DFT results

TiB₂ in #191, at the lattice parameters of MgB₂ by r²SCAN => bulk modulus B_0 163 GPa; vs experiment: unstrained TiB2 (P6/mmm): bulk modulus = 237 GPa
2H-SiC, at 6 GPa by GGA-PBEsol => bulk modulus B_0 246 GPa; vs experiment: SiC (phase not stated) at ambient pressure: bulk modulus = 214 GPa (ceramic, armour-grade tile, density 3.155 g/cm3, ultrasonic)
RhTe in #194 by GGA-PBEsol => bulk modulus B_0 146 GPa
vacancy-ordered double perovskite Cs₂SnBr₆ by GGA-PBEsol => bulk modulus B_0 11 GPa; vs experiment: bulk modulus = 11 GPa (powder, synchrotron X-ray diffraction to 20 GPa)
Rh3Cu in P-6m2 by PET-OMAD-S (machine-learned potential) => bulk modulus B_0 249 GPa
ordered Sc₀.₅In₀.₅N in #123, shear strain of +3.6% between the [001] and [110] directions by GGA-PBEsol => bulk modulus B_0 195 GPa
zircon-type LuVO4 in I41/amd, at 6 GPa by PET-OMAD-S (machine-learned potential) => bulk modulus B_0 171 GPa; vs experiment: LuVO4 (I41/amd): bulk modulus = 147 GPa (powder, high-pressure X-ray diffraction in methanol-ethanol)
fluorite-type CoSi₂ by PET-OMAD-S (machine-learned potential) => bulk modulus B_0 195 GPa; vs experiment: CoSi2 (Fm-3m): bulk modulus = 158 GPa (298 K, 660 Å film on Si(100), from fitted C11 and C12, Brillouin scattering)
BeAlNi₂ in #225 by GGA-PBEsol => bulk modulus B_0 180 GPa
BaTiF₆ in #166 by PET-OMAD-S (machine-learned potential) => bulk modulus B_0 54 GPa
Ba2Mg4BiAs3 in Cm by PET-OMAD-S (machine-learned potential) => bulk modulus B_0 42 GPa
NaSnAs in P63mc by LDA => bulk modulus B_0 33 GPa
SrZnSbF in #129 by PET-OMAD-S (machine-learned potential) => bulk modulus B_0 48 GPa
Hf2TiC3 in P-3m1 by r²SCAN => bulk modulus B_0 247 GPa
zinc-blende GaAs by GGA-PBEsol => bulk modulus B_0 70 GPa; vs experiment: bulk modulus = 75.5 GPa
ordered YSc₀.₅Ga₀.₅N₂ in #166 by PET-OMat-S (machine-learned potential) => bulk modulus B_0 168 GPa
ordered In₀.₅Al₀.₅P in #156, -0.8% (0001) biaxial strain by GGA-PBEsol => bulk modulus B_0 79 GPa
TaVN2 in P-6m2 by r²SCAN => bulk modulus B_0 345 GPa
Ti in Fm-3m by GGA-PBEsol => bulk modulus B_0 115 GPa; vs experiment: Ti (α, P63/mmc): bulk modulus = 108.4 GPa
MoSiAs in #129 by PET-OMAD-S (machine-learned potential) => bulk modulus B_0 161 GPa
Ta in #229, at 8 GPa by PET-OMAD-S (machine-learned potential) => bulk modulus B_0 205 GPa; vs experiment: Ta (bcc, Im-3m) at ambient pressure: bulk modulus = 196 GPa (single crystal, 300 K, adiabatic)
WHfSi in I4mm by MACE-MPA-0 (machine-learned potential) => bulk modulus B_0 174 GPa
AuAgLi₂ in #225, at the lattice parameters of AuAgZn₂ by vdW-DF-cx => bulk modulus B_0 58 GPa
CoCuAl₂ in #225 by GGA-PBE => bulk modulus B_0 149 GPa